{"formula": "Pnma LaInO3(110) on P63/mmc MoSe2(0001)", "xc": "r2SCAN+rVV10", "work of separation [J/m²]": 0.357, "shortest distance across [Å]": 3.17, "interface dipole [eV]": -0.305}
{"formula": "RuGa2 (111) (Fddd)/Si3N4 (10-10) (P31c)", "xc": "r2SCAN+rVV10", "work of separation [J/m²]": 2.09, "shortest distance across [Å]": 1.86, "interface dipole [eV]": -0.103}
{"formula": "KPrS2 (0001) (R-3m)/Li3P (0001) (P63/mmc) heterostructure", "xc": "r2SCAN+rVV10 with HSE06 band edges", "remark": "4f levels left out", "valence offset (film less substrate) [eV]": -1.99, "conduction offset (film less substrate) [eV]": -0.200}
{"formula": "Fm-3m Pt(100) on P213 ZrOS(100), fit 3", "xc": "r2SCAN+rVV10", "shortest distance across [Å]": 2.02, "interface dipole [eV]": 0.596}
{"formula": "Au (111) on a HfO2 (110) (polar orthorhombic hafnia type) substrate", "xc": "r2SCAN+rVV10 with HSE06 band edges", "electron barrier [eV]": 3.58, "experimental value": "Au on HfO2: Schottky barrier for electrons = 3.7 eV (ALD film on (100) Si, internal photoemission)"}
{"formula": "F-43m TiNiSn(110) on Fd-3m ZnGa2O4(110)", "xc": "r2SCAN+rVV10", "work of separation [J/m²]": 2.50, "shortest distance across [Å]": 1.82, "interface dipole [eV]": -0.858}
{"formula": "chalcopyrite magnesium silicon arsenide", "sg": "I-42d", "xc": "HSE06", "theoretical least direct gap [eV]": 1.81, "theoretical band gap with spin-orbit coupling [eV]": 1.76, "experimental value": "band gap = 1.83 eV"}
{"formula": "PdCu3 (111) (Pm-3m)/Bi2Te3 (0001) (R-3m)", "xc": "r2SCAN+rVV10", "remark": "this method failed a lab check: work of separation", "work of separation [J/m²]": 1.14}
{"formula": "Sb2Se3 (101) (Pnma)/RbPrSe2 (10-11) (R-3m)", "xc": "r2SCAN+rVV10", "work of separation [J/m²]": 0.454, "shortest distance across [Å]": 2.57, "interface dipole [eV]": 1.68}
{"formula": "MgMo on amorphous ZrO2", "xc": "r²SCAN", "remark": "a learned potential made the glass; this method failed a lab check: effective work function on HfO₂", "effective work function [eV]": 3.59}
{"formula": "magnesium manganite", "sg": "I41/amd", "xc": "r2SCAN+rVV10", "density [g/cm³]": 4.37, "energy above competing phases [meV/atom]": -2, "cohesive energy [eV/atom]": 5.28}
{"formula": "Cmcm NbB(010) on Cmcm InBr(010)", "xc": "r2SCAN+rVV10", "shortest distance across [Å]": 2.80, "interface dipole [eV]": 1.29}
{"formula": "Ga2Te5 (121) (I4/m)/ZnTe (100) (F-43m)", "xc": "r2SCAN+rVV10", "work of separation [J/m²]": 0.370, "shortest distance across [Å]": 2.62, "interface dipole [eV]": 0.0271}
{"formula": "NaF (100) (Fm-3m)/TaON (100) (P21/c) heterostructure, fit 2", "xc": "r2SCAN+rVV10 with HSE06 band edges", "valence offset (film less substrate) [eV]": -2.38, "conduction offset (film less substrate) [eV]": 3.38}
{"formula": "BiAlO3/SrTiO3 interface on a (001) NdGaO3 substrate", "xc": "a dielectric-dependent hybrid + spin-orbit coupling", "hole barrier from the first layer into the second [eV]": 0.273, "theoretical first layer's gap [eV]": 2.88, "theoretical second layer's gap [eV]": 3.52}
{"formula": "UNiAs2", "sg": "P4/nmm", "case": "(103)-oriented surface", "xc": "r²SCAN", "work function [eV]": 4.03}